Simulation summary

- AlIn$_{2}$N$_{3}$ in #119: PBEsol volume 14 Å³/atom
- FeSi-type RuSi: PBEsol lowest optical phonon at the zone centre (negative if imaginary) 160.7 cm⁻¹
- AlB$_{3}$N$_{4}$ in #187: SCAN calculated smallest direct gap 2.877 eV
- Sb$_{2}$Zr in #70: PBEsol volume 23 Å³/atom; vs expt.: Sb2Zr (Pnnm): volume 24.13 Å³/atom (diffraction)